First-principles data

* Ba2GeTe2S2 [P21/m]: r²SCAN+rVV10 electron effective mass m* 0.51 mₑ
* NiGe4 [P4/mmm, no. 123]: r²SCAN+rVV10 Ni 3d contribution to N(E_F) in states per eV per Ni atom 0.43, Ge 4s contribution to N(E_F) in states per eV per Ge atom 0.079, Ge 4p contribution to N(E_F) in states per eV per Ge atom 0.24
* MnFe2F6 [P42/mnm, no. 136]: r²SCAN+U mean Mn Bader volume 10.1 Å³, mean Fe Bader volume 9.9 Å³, mean F Bader volume 13.9 Å³
* EuSnI4 [P2/m, no. 10]: r²SCAN+rVV10 in-plane electron mass 0.42 mₑ, electron DOS effective mass 0.86 mₑ, effective density of states at the conduction band edge at room temperature 2e+19 cm^-3, energy of the next same-spin conduction band above the lowest conduction band 0.49 eV, energy separation to the opposite-spin conduction band minimum 0.04 eV, valence-band hole effective mass 27 mₑ
* LaCuBr4 [C2/c]: r²SCAN+rVV10 occupied Br 4p band center relative to the valence band maximum -3.23 eV
* LiIrGa2 [Fm-3m, no. 225]: DFT (r2SCAN) absorptive part of the interband relative permittivity at 0.5 eV 37, absorptive part of the interband relative permittivity at 0.75 eV 27, absorptive part of the interband relative permittivity at 1 eV 17, absorptive part of the interband relative permittivity at 1.25 eV 9.3, absorptive part of the interband relative permittivity at 1.5 eV 5.8, absorptive part of the interband relative permittivity at 2 eV 4.5
* LaNi2P2 [I4/mmm]: DFT (r2SCAN) Re(ε) at 633 nm 0.34, imaginary relative permittivity (2nk) at 633 nm 9.0
* ordered AgIn0.5Ga1.5 [R-3m, no. 166]: DFT (r2SCAN) optical reflectivity R at 450 nm 84 %, optical reflectivity R at 550 nm 83 %, optical reflectivity R at 633 nm 83 %, optical reflectivity R at 650 nm 84 %
* Hf4AlC2Sb [P-6m2]: DFT (r2SCAN) hafnium 5d occupation number per atom 3.0, aluminum 3p occupation number per atom 2.2, E_F-referenced center of mass of the occupied Al 3p partial DOS -2.26 eV, carbon 2p occupation number per atom 3.3, E_F-referenced center of mass of the occupied C 2p partial DOS -3.73 eV, antimony 5s occupation number per atom 1.5
* BiNbO4 [C2]: DFT (r2SCAN) computed lowest direct bandgap 3.59 eV, computed energy gap including spin-orbit interaction 2.76 eV [observed: BiNbO4 (P-1): optical gap 3.36 eV (at an unstated temperature, by diffuse reflectance, on a polycrystal); BiNbO4 (Pnna): optical gap 3.08 eV (at an unstated temperature, by diffuse reflectance, on a polycrystal)]
* RbAg2F3 [Pmmn, no. 59]: r²SCAN shifted to the HSE06 gap a-axis refractive index at 589 nm 1.72, refractive index for 589 nm light polarised parallel to the b-axis 1.72, refractive index at 589 nm for light polarized along c 1.76
* Sr2Au4ZnSn3 [P-4m2, no. 115]: DFT (r2SCAN) formation energy from the elements -0.6 eV per atom